Computed values

| Formula | Space group | Functional | Mean atomic volume [Å^3/atom] | measured |
|---|---|---|---|---|
| Cd2SnO4 | Pbam | CHGNet 0.3.0+D3(BJ) (machine-learned potential) | 13.0 | volume 12.51 Å³/atom (diffraction) |
| Ge2Si | C2/m, no. 12 | r2SCAN | 21.8 | - |
| zirconium titanium niobium nitride (ZrTiNbN3) | Imm2, no. 44 | PBEsol | 10.6 | - |
| copper indium telluride (CuInTe2) | I-42d, no. 122 | PBE+D3(BJ) | 30.4 | volume 29.33 Å³/atom (diffraction) |
| LiInNb2N4 | F222 | SevenNet-0 (machine-learned potential) | 11.0 | - |
| calcium cadmium oxide (Ca5CdO6) | P2/m, no. 10 | revPBE+D3(BJ) | 13.7 | - |
| Li3SbS3 | R-3, no. 148 | PET-OMat-S (machine-learned potential) | 20.7 | - |
| AgAu11In2Sn2 intermetallic | I4/mmm, no. 139 | LDA | 17.9 | - |